Computed values

crystal & space group & system & functional & remark & result & measured \\
\hline
Bi2SrO6 & No. 162 & P at the O position (PO), 1 in 18 & DFT-PBEsol & - & ΔE_sub 1.61 eV & - \\
IrMnMoSi & No. 216 & - & DFT-r2SCAN & doubtful & V/N 13.5 Å³ per atom & - \\
SrPO3F & P21/c & - & DFT-r2SCAN & - & lattice parameter a 6.707 Å; lattice parameter b 7.117 Å; cell parameter along the c axis 8.724 Å; β (conventional cell) 128.3 degrees & a = 6.717, b = 7.118, c = 8.67 Å (293 K, powder X-ray diffraction, on the paper's own axes) \\
WTi5Ge2Si2(100) & No. 65 & 3.5 Å film & DFT-PBEsol & - & electronic DOS in a window of about ±0.2 eV centered on the Fermi energy 1.368 states/eV per atom & - \\
Ni8LaCa2Sr & No. 160 & - & TM & - & electronic DOS in a window of about ±0.4 eV centered on the Fermi energy 0.795 states/eV per atom & - \\
Ga7P3As4 & No. 160 & neutral antisite As on the Ga sublattice (AsGa) (site 1 of 7), 42-atom cell, from the pure elements & r2SCAN+D4 & doubtful: it includes the strain energy of another functional's geometry & formation energy 2.54 eV & - \\
V2Ti2ZrN5 & No. 139 & - & r2SCAN+SOC & - & electronic DOS in a window of about ±0.2 eV centered on the Fermi energy 0.560 states/eV per atom & - \\
MnIrO4 & No. 109 & neutral O self-interstitial (O_i), 24-atom cell & PBEsol+DMFT & - & largest persistent d-electron local moment in the paramagnet 2.942 Bohr magnetons; largest instantaneous d-shell moment m_inst 3.140 Bohr magnetons & - \\
CdTlSbCl6(11-20) & No. 149 & 6.8 Å film & DFT-PBEsol & - & γ_surf 0.11 J/m2 & - \\
AlWTi2(110) & No. 123 & 4.6 Å film & r2SCAN+rVV10 & - & work function φ 4.54 eV & - \\
CoY3Te & No. 11 & - & PBEsol+DMFT & - & theoretical bandgap 0.00 eV & - \\
Ca2O2Cl3 & C2/m & (010) surface, 10.0 Å film & DFT-PBEsol & - & work function φ 5.93 eV & - \\
La3Sr3Na3O2F16 & No. 1 & middle pair & vdW-DF-cx & - & net spin magnetisation per cell 2 Bohr magnetons; largest on-site spin moment 0.863 Bohr magnetons & - \\
FeSc3Si3 & No. 12 & Co at the Fe position (CoFe), 1 in 6 & HISS & - & electronic DOS in a window of about ±0.4 eV centered on the Fermi energy 0.379 states/eV per atom & - \\
Ga2Pt2ScSr(11-20) & No. 164 & 8.8 Å film & DFT-PBEsol & - & electronic DOS in a window of about ±0.2 eV centered on the Fermi energy 0.698 states/eV per atom & - \\
CuMgP(10-10) & No. 189 & 5.4 Å film & PET-OMat-S (machine-learned potential) & - & γ_surf 1.09 J/m2 & - \\